compound & symmetry & case & functional & magnetization M [μB per atom] & experiment \\
\hline
La2EuCaMg2 & I4/mmm & - & r2SCAN & 1.26 & - \\
monoclinic PbNiCu₂O₄ & P2/m, No. 10 & with the lattice vectors of Cu₂NiSnO₄ & PBEsol & 0.24 & - \\
NiTa2O6 & P42/mnm & - & r2SCAN+rVV10 & 0.22 & - \\
LiFeF4 & Cmmm & +0.8% uniaxial strain along [100] & r2SCAN & 0.00 & - \\
trigonal SnNi₂MnSc₂ & P3̄m1, No. 164 & with the lattice vectors of Sc₂MnRu₂Sn & AM05 & 0.64 & - \\
tetragonal Cu₂Ni₄IrCo & I4/mmm, No. 139 & - & PBEsol & 0.50 & - \\
trigonal CrV₃Se₈ & P3̄m1, No. 164 & - & LDA & 0.12 & - \\
MnCo2Ge & Fm-3m & -4.5% biaxial strain in the (001) plane & LDA & 1.13 & unstrained MnCo2Ge (Fm-3m): saturation moment per atom = 1.25 μB (polycrystal, 4.2 K, magnetisation at 70 kOe) \\